Computed values

According to HSE06@PBE, rock-salt MgS (Fm-3m) has a computed lowest direct band-gap energy E_dir of 4.890 eV.
As measured, BN (hexagonal (layered), P63/mmc) has a smallest direct gap of 6.42 eV (film, 300 K, photocurrent excitation spectroscopy). At the PBE level, the (11-20) surface of w-BN (P63mc) (11.5 Å film) shows a computed lowest direct band-gap energy E_dir of 4.293 eV.
Experiment gives GaP0.5As0.5 (alloy, F-43m) a smallest direct gap of 2.04 eV (polycrystal, 1e+17 carriers per cm³, 300 K, electroreflectance). At the PBEsol+D3(BJ) level, the (11-20) surface of CuPt-ordered Ga2PAs (R3m) (9.8 Å film) shows a computed lowest direct band-gap energy E_dir of 1.114 eV.
At the PBE level, a (110)-cut slab of AlAs (t ≈ 14 Å, outermost As atoms replaced with Sb) shows a computed lowest direct band-gap energy E_dir of 0.971 eV.
At the PBE0@PBE level, the (110) tetragonal ordered NaBr0.5Cl0.5 surface (P4/mmm) (t_film = 14.4 Å) shows a computed lowest direct band-gap energy E_dir of 6.600 eV.
In experiments on GaSe (P63mc), the band gap is 3.5 eV (film, 1 layer, 77 K, scanning tunnelling spectroscopy). At the GLLB-SC level, a nanosheet of 4H-GaSe (number of layers: 4) shows a computed lowest direct band-gap energy E_dir of 1.925 eV.
As measured, CdI2 (P63mc) has a smallest direct gap of 3.8 eV (at an unstated temperature, by optical reflectivity, on a single crystal). At the PBEsol+D3(BJ) level, a nanosheet of 2H-CdI2 (P-3m1) (number of layers: 4) shows a computed lowest direct band-gap energy E_dir of 2.496 eV.
At the HSE06@PBE level, the (001) orthorhombic ZnAs surface (Pbca) (t_film = 3.8 Å) shows a computed lowest direct band-gap energy E_dir of 1.984 eV.